When tungstenite (tungsten(IV) sulfide) (P6<sub>3</sub>/mmc) (uniaxial strain ε = +2.25% along [11-20]) is calculated with rev-vdW-DF2 (remark: doubtful: two programs disagree under rev-vdW-DF2), the c-axis κ<sub>lat</sub> at 300 K is 3.036 W/mK. As measured, unstrained WS2 (P63/mmc) has a thermal conductivity of 1.7 W/(m K) (along c, 295 K).

We ran GGA-PBEsol on CuAu-ordered AlGaAs<sub>2</sub> (remark: doubtful: two programs disagree under PBEsol) and found that its c-axis κ<sub>lat</sub> at 300 K is 35.08 W/mK. When Al0.5Ga0.5As (alloy, F-43m) is measured, the thermal conductivity is 11 W/(m K) (alloy).

When In<sub>3</sub>AlAs<sub>4</sub> (indium aluminum arsenide) (P3m1) is calculated with GGA-PBEsol (remark: doubtful), the c-axis κ<sub>lat</sub> at 300 K is 12.07 W/mK.

When Ga<sub>7</sub>AlAs<sub>7</sub>Bi (R3m) is calculated with GGA-PBEsol (remark: doubtful; metallic, and in good metals electrons carry most of the heat; the lattice part leaves out scattering by electrons, so may be too high), the c-axis κ<sub>lat</sub> at 300 K is 1.875 W/mK.

We ran GGA-PBEsol on Mg<sub>3</sub>Al<sub>2</sub>O<sub>6</sub> (magnesium aluminum oxide) (R3m) (remark: doubtful) and found that its c-axis κ<sub>lat</sub> at 300 K is 6.881 W/mK.

When AlBN<sub>2</sub> (R3m) (pressure: 1.5 GPa) is calculated with GGA-PBEsol (remark: doubtful), the c-axis κ<sub>lat</sub> at 300 K is 42.75 W/mK.

We ran rVV10 on MoWTe<sub>4</sub> (molybdenum tungsten telluride) (P-6m2) ((1,1) superlattice) (remark: doubtful) and found that its c-axis κ<sub>lat</sub> at 300 K is 1.645 W/mK.

When Cd5MgS5Se (P3m1) is calculated with r²SCAN (remark: doubtful), the c-axis κ<sub>lat</sub> at 300 K is 7.098 W/mK.

We ran r²SCAN on Cd<sub>3</sub>HgZn<sub>3</sub>Se<sub>7</sub> (cadmium mercury zinc selenide) (R3m) (remark: doubtful) and found that its c-axis κ<sub>lat</sub> at 300 K is 0.898 W/mK.

We ran GGA-PBEsol on In<sub>3</sub>AlSb<sub>4</sub> (indium aluminum antimonide) (P3m1) (remark: doubtful) and found that its c-axis κ<sub>lat</sub> at 300 K is 6.861 W/mK.

We ran r²SCAN on AgGaTe2 (I-42d) (remark: doubtful: two programs disagree under PBEsol) and found that its c-axis κ<sub>lat</sub> at 300 K is 1.941 W/mK. In the lab, AgGaTe2 (I-42d) shows a thermal conductivity of 1 W/(m K) (chalcopyrite, 300 K).

When 3R-molybdenum(IV) sulfide (uniaxial strain ε = +3% along [0001]) is calculated with rev-vdW-DF2 (remark: doubtful: two programs disagree under rev-vdW-DF2), the c-axis κ<sub>lat</sub> at 300 K is 1.536 W/mK. Experimentally, unstrained MoS2 (P63/mmc) has a thermal conductivity of 4.75 W/(m K) (along c, 295 K, time-domain thermoreflectance).

We ran r²SCAN on CdZn<sub>3</sub>S<sub>4</sub> (cadmium zinc sulfide) (P-4m2) (remark: doubtful) and found that its c-axis κ<sub>lat</sub> at 300 K is 9.920 W/mK.

When boron monoselenide (R-3m) (+1.6% equibiaxial strain in (0001)) is calculated with rev-vdW-DF2 (remark: doubtful: two programs disagree under rev-vdW-DF2), the c-axis κ<sub>lat</sub> at 300 K is 3.135 W/mK.

When Zn<sub>5</sub>HgS<sub>5</sub>Se (P3m1) is calculated with r²SCAN (remark: doubtful), the c-axis κ<sub>lat</sub> at 300 K is 0.985 W/mK.

We ran r²SCAN on In<sub>4</sub>AlAsBi<sub>4</sub> (R3m) (remark: doubtful) and found that its c-axis κ<sub>lat</sub> at 300 K is 3.416 W/mK.

When delafossite CuScO<sub>2</sub> (R-3m) (uniaxial strain ε = -2.4% along [0001]) is calculated with r²SCAN (remark: doubtful: two programs disagree under PBEsol), the c-axis κ<sub>lat</sub> at 300 K is 24.32 W/mK.

We ran r²SCAN on InGa<sub>4</sub>Al<sub>2</sub>P<sub>7</sub> (indium gallium aluminum phosphide) (R3m) (remark: doubtful) and found that its c-axis κ<sub>lat</sub> at 300 K is 22.58 W/mK.

We ran r²SCAN on silver indium ditelluride (I-42d) (remark: doubtful) and found that its c-axis κ<sub>lat</sub> at 300 K is 2.461 W/mK. In the lab, AgInTe2 (I-42d) shows a thermal conductivity of 1.55 W/(m K) (chalcopyrite).

When Al<sub>2</sub>AsBi (R3m) is calculated with r²SCAN (remark: doubtful), the c-axis κ<sub>lat</sub> at 300 K is 8.239 W/mK.

We ran r²SCAN on BeHg<sub>2</sub>Zn<sub>2</sub>S<sub>5</sub> (beryllium mercury zinc sulfide) (R3m) (remark: doubtful) and found that its c-axis κ<sub>lat</sub> at 300 K is 0.519 W/mK.

We ran GGA-PBEsol on MgCdO2 (R3m) (+2.4% biaxial strain in the (0001) plane) (remark: doubtful: two programs disagree under PBEsol) and found that its c-axis κ<sub>lat</sub> at 300 K is 13.71 W/mK.

When Ga<sub>2</sub>InPSb<sub>2</sub> (I-4m2) is calculated with r²SCAN (remark: doubtful), the c-axis κ<sub>lat</sub> at 300 K is 7.706 W/mK.

We ran GGA-PBEsol on Mg<sub>2</sub>CdO<sub>3</sub> (magnesium cadmium oxide) (P-3m1) (pressure: 2 GPa) (remark: doubtful) and found that its c-axis κ<sub>lat</sub> at 300 K is 7.921 W/mK.